[MACE-MPA-0+D3(BJ) (machine-learned potential)] w-BAs: bulk modulus = 173 GPa; vs experiment: BAs (cubic, F-43m): bulk modulus 148 GPa
[PBEsol+D3(BJ)] ordered AlP0.25As0.75 (space group Pmm2, orthorhombic), +1% biaxial strain parallel to (001): volume = 21.9 Å³/atom
[r²SCAN+rVV10] InAg (space group P-6m2, hexagonal), -2% biaxial strain parallel to (11-20): density of states within about 0.2 eV of the Fermi level = 0.274 states/eV per atom, mean Fermi velocity = 11.53 10⁵ m/s
[DFT-PBE] wurtzite BP: volume = 11.8 Å³/atom; vs experiment: BP (F-43m): volume 11.77 Å³/atom (diffraction)
[PET-OMat-S (machine-learned potential)] NbVO4 (space group Cmmm, orthorhombic), +0.5% biaxial strain parallel to (100): volume = 11.7 Å³/atom
[DFT-PBEsol] Mo3W2Nb2 (space group R3m, rhombohedral): energy of formation = 0.35 eV/atom
[rev-vdW-DF2] TaRuTe4 (space group P2/m, monoclinic): density = 8.371 g/cm³, mean distance to the nearest neighbour = 2.708 Å, lattice constant a = 6.130 Å, lattice constant b = 3.730 Å, lattice constant c = 6.877 Å, β of the conventional cell = 91.45 °
[EAM (force field)] dhcp Co (remark: without LO-TO splitting): top optical phonon = 318 cm-1